First-principles data

We ran HSE03 on T2-MgAl2C2 (P-3m1) (-1% uniaxial strain along [11-20]) and found that its calculated lowest direct band-gap energy E_dir is 3.743 eV.

When fcc platinum is calculated with MACE-MPA-0 (machine-learned potential), the compression modulus is 250 GPa. As measured, Pt (Fm-3m) has a bulk modulus of 278.3 GPa (298 K, isothermal).

We ran PET-OMat-S (machine-learned potential) on TaWCo6 (P-6m2) and found that its elastic constant C44 is 109.2 GPa, its ν (Hill average) is 0.281, its polycrystalline longitudinal elastic wave velocity v_l is 5.670 km/s, its v_t (polycrystal) is 3.127 km/s and its elastic-constant Debye temperature T_D is 456.4 K.

We ran SevenNet-l3i5 (machine-learned potential) on NaAsCO (R3m) and found that its V/N is 32.7 Å3/atom.

When AuAg2In (P-3m1) is calculated with r2SCAN, the V/N is 18.9 Å3/atom.

When wurtzite ZnO (P63mc) (+3.6% biaxial strain in the (0001) plane, other dimensions held) is calculated with PBEsol, the directionally averaged hole effective mass (harmonic mean) is 0.345 m_e, the energy relative to the unstrained structure is 28.49 meV atom⁻¹ and the average in-plane stress (tensile positive) is 10.16 GPa. Measurements on unstrained ZnO (wurtzite, P63mc) find a hole mass of 0.59 m_e (single value).

We ran HSE06@PBE on vacancy-ordered double perovskite cesium hexachlorogermanate (using the Cs2SnCl6 cell parameters) and found that its calculated lowest direct band-gap energy E_dir is 3.573 eV.

When TaTiC2 (R-3m) is calculated with PBEsol, the compression modulus is 302 GPa.

When δ′-NbN (P63/mmc) (at 8 GPa) is calculated with PBEsol, the a is 2.937 Å, the cell parameter along the c axis is 5.466 Å, the mass density is 8.697 g/cc, the average nearest-neighbor distance ⟨d_NN⟩ is 2.178 Å, the distance from niobium to the closest atom in its first coordination shell is 2.178 Å and the longest center-to-vertex distance in the Nb coordination polyhedron is 2.178 Å. As measured, NbN (hexagonal) at ambient pressure has a density of 8.4 g/cm³. As measured, NbN (δ', P63/mmc) at ambient pressure has a = 2.97, c = 5.55 Å.

We ran r2SCAN+D3(BJ) on InAl2P3 (P3m1) and found that its calculated lowest direct band-gap energy E_dir is 2.507 eV.

When AuAg2Sn (P-6m2) is calculated with AM05 (remark: doubtful), the mean density of states in a window of roughly ±0.2 eV centred on E_F is 0.301 states/eV per atom and the average band velocity magnitude at E_F is 10.16 10⁵ m/s.

We ran PBEsol on Sr2PdS3 (Immm) and found that its ΔH_f is -1.51 eV/atom.

When B2 CaCd (Pm-3m) is calculated with PET-OMAD-S (machine-learned potential), the Hill-averaged shear modulus G_H is 19.81 GPa, the VRH-averaged elastic modulus E is 50.26 GPa, the elastic constant C11 is 50.43 GPa, the elastic constant C12 is 29.08 GPa, the elastic constant C44 is 29.94 GPa and the ν (Hill average) is 0.269.

When RuPd3 (Pm-3m) is calculated with rSCAN (remark: doubtful: it includes the strain energy of another functional's geometry), the ΔH_f is 0.23 eV/atom.

We ran r2SCAN on BeZnS2 (P-4m2) and found that its calculated lowest direct band-gap energy E_dir is 3.650 eV.

We ran r2SCAN+rVV10 on MgGeN2 (R3m) and found that its electron band mass is 0.15 m_e.

When GeSiO4 (Cmmm) is calculated with rigid-ion Morse (force field), the V/N is 8.9 Å3/atom.

We ran PBE on rhombohedral antimony (+2% (0001) biaxial strain) (remark: doubtful) and found that its mean density of states in a window of roughly ±0.2 eV centred on E_F is 0.056 states/eV per atom.

When L12 MgAg3 (Pm-3m) is calculated with EAM (force field), the V/N is 18.2 Å3/atom. In experiments on it, the volume is 17.34 Å³/atom (diffraction).

We ran LDA on PtAlCu2 (I-4m2) and found that its mean density of states in a window of roughly ±0.2 eV centred on E_F is 0.329 states/eV per atom and its average band velocity magnitude at E_F is 7.969 10⁵ m/s.

When In2AlP3 (P3m1) is calculated with PBEsol, the Hill-averaged shear modulus G_H is 35.82 GPa, the VRH-averaged elastic modulus E is 92.24 GPa, the elastic constant C11 is 126.9 GPa, the elastic constant C12 is 48.47 GPa and the elastic constant C13 is 40.78 GPa.

We ran PET-OMat-S (machine-learned potential) on LaLuO3 (lanthanum lutetium oxide) (P-6m2) and found that its elastic constant C44 is 19.17 GPa, its ν (Hill average) is 0.359, its polycrystalline longitudinal elastic wave velocity v_l is 4.941 km/s, its v_t (polycrystal) is 2.314 km/s and its elastic-constant Debye temperature T_D is 285.7 K.

When GaAl3Sb4 (I-42m) is calculated with PBEsol, the mass density is 4.539 g/cc, the average nearest-neighbor distance ⟨d_NN⟩ is 2.659 Å, the a is 6.156 Å, the cell parameter along the c axis is 12.31 Å and the ⟨d_NN⟩ (Sb site, 4-fold coordination) is 2.666 Å.

When RuCuAl (I4mm) is calculated with PBEsol, the mean density of states in a window of roughly ±0.2 eV centred on E_F is 0.980 states/eV per atom, the average band velocity magnitude at E_F is 2.940 10⁵ m/s, the Hill-averaged shear modulus G_H is 67.22 GPa, the VRH-averaged elastic modulus E is 180.3 GPa, the elastic constant C11 is 224.4 GPa and the elastic constant C12 is 169.5 GPa.